Computed values

GeN2Zn (P3m1), neutral Zn-on-Ge antisite defect, cell size N_atoms = 36; PBE+D3; total spin moment per cell 0.000 μ_B; highest spin moment of any atom 0.000 μ_B
As2Co2Eu(1 0 1) surface (I4/mmm), 11.1 Å slab; PBEsol; γ_surf 1.28 J/m²
In5N2P3 (Imm2), (100) surface, 5.8 Å film; PBEsol; γ_surf 0.80 J/m²
Cd3Mg2O8Zn3 (Pm); RPBE (remark: doubtful: it includes the strain energy of another functional's geometry); formation enthalpy -1.41 eV atom⁻¹
stannite CdCu2GeSe4(1 0 0) surface, 8.6 Å slab; PBEsol; nearest-neighbor distance averaged over all atoms 2.346 Å; slab thickness d between the centres of the outermost atoms 8.725 Å; minimum interatomic distance 2.236 Å
GeN8Si4Sn (Pm), neutral Si vacancy (site 1 of 4), cell size N_atoms = 28; PBEsol; total spin moment per cell 4.002 μ_B; highest spin moment of any atom 0.581 μ_B
Li4Mg2SiSn (Cmm2), Bi substituting for Sn, 1 in 4; WC; calculated energy gap between occupied and unoccupied states 0.000 eV
HfSiTa (Pnma), neutral Ta-on-Hf antisite defect, cell size N_atoms = 24; PBEsol; density of states within about 0.4 eV of the Fermi energy 0.453 states/eV per atom
CdZnSe2 (R3m), (11-20) surface, 6.3 Å film; rSCAN; calculated lowest direct bandgap 1.997 eV [measured: bulk CdZnSe2 (alloy, F-43m): band gap 2.1 eV (experimental value quoted from Adachi's 2009 compilation)]
C3GeSi2 (P3m1); GFN1-xTB (tight binding); calculated largest energy gap near the Fermi level 2.442 eV; calculated energy gap between occupied and unoccupied states 2.442 eV
CaH2O2, F-on-O substitution in a sheet, 12.5% F substitution; HSE06@PBE (remark: doubtful); conduction band minimum below the vacuum level 1.47 eV
Mg6O2PbSn (I4/mmm), B-on-O substitution, 1 of 6 replaced; PBE; ΔE_sub 6.19 eV
NbS8SnW2 (P-6m2), neutral W vacancy, cell size N_atoms = 36; rev-vdW-DF2; density of states within about 0.4 eV of the Fermi energy 0.299 states/eV per atom
Mo2S7SeW2 (P3m1), Sb-on-S substitution (site 2 of 7), 1 of 28 replaced; PBE+D3(BJ); cell parameter a 3.171 Å; lattice parameter c 24.57 Å; mean distance between the dopant and its 3 nearest neighbours 2.762 Å; atomic volume change ΔΩ/Ω0 1.198 %
C5HfTa4 (C2/m), neutral N in an interstitial position, relative to the pure elements, supercell of 30 atoms; r²SCAN+rVV10 (remark: doubtful: it includes the strain energy of another functional's geometry); E_form 3.88 eV
Pb2Rh(1 0 1) surface (I4/mcm), 8.9 Å slab; SevenNet-l3i5 (machine-learned potential); γ_surf 0.47 J/m²
CoSnO3 (R-3); PBEsol; cell parameter a 5.252 Å; lattice parameter c 14.06 Å; density 6.691 g/cm^3; nearest-neighbor distance averaged over all atoms 2.040 Å; mean Co–neighbor distance (6 nearest neighbors) 2.105 Å
HfMoP2 (Imm2); PBE; cell parameter a 3.264 Å; unit-cell parameter b 3.428 Å; lattice parameter c 11.60 Å; density 8.610 g/cm^3; nearest-neighbor distance averaged over all atoms 2.510 Å; minimum interatomic distance 2.452 Å
Na3LiH4 (Pm-3m); PBE; mean clamped-ion dielectric constant 3.281; directionally averaged long-wavelength refractive index 1.811; signed birefringence (nε − nω) 0.000
orthorhombic TiNiSi (Pnma); PBEsol; formation enthalpy -0.91 eV atom⁻¹
MgS3SeZn3(0 1 0) surface (Cm), 9.7 Å slab; PBEsol; γ_surf 0.44 J/m²
stishovite (O2Si) (P42/mnm), neutral native O interstitial, 24-atom supercell, Si-rich conditions; MS2 (remark: doubtful: it includes the strain energy of another functional's geometry); E_form 9.01 eV
N8TeWZn6 (Pm); PET-OMat-S (machine-learned potential); formation enthalpy -0.05 eV atom⁻¹
C2SiTa (P3m1), neutral native Ta interstitial, cell size N_atoms = 36; vdW-DF-cx; density of states within about 0.4 eV of the Fermi energy 0.331 states/eV per atom
HgZn3S4 (P-4m2), neutral Hg-on-Zn antisite (site 1 of 2), under +1.2% of biaxial strain in the (001) plane (on the ordered crystal's own axes), 32-atom cell; PBEsol; average nearest-neighbor outward relaxation at the defect site 0.169 Å; maximum atomic displacement in the host lattice 0.178 Å
Pb4S2SeTe (C2/m); PW91 (remark: doubtful); harmonic average of the effective mass of holes over crystal directions 0.127 m_0
YP (Fm-3m), (001) surface, 11.2 Å film; PBE+SOC; work function Φ 3.96 eV
zinc-blende AlAs; PET-MAD-S 1.6+D3(BJ) (machine-learned potential); average volume per atom 22.6 Å³ per atom [measured: volume 22.67 Å³/atom (diffraction)]
AsIn3P2 (I-4m2), neutral P-on-As antisite defect, cell size N_atoms = 30; PBEsol; average nearest-neighbor outward relaxation at the defect site -0.063 Å; maximum atomic displacement in the host lattice 0.064 Å
MoNbW(0 1 0) surface (Fmm2), 6.7 Å slab; PBE (remark: doubtful: it includes the strain energy of another functional's geometry); γ_surf 2.90 J/m²
Br4CuGa (P2/m), sheet, 1 monolayer; r2SCAN; ionisation energy 5.26 eV
GaInSeTe (R3m), Pb-on-Ga substitution, 14.3% Pb substitution; PBE+D3; calculated energy gap between occupied and unoccupied states 0.000 eV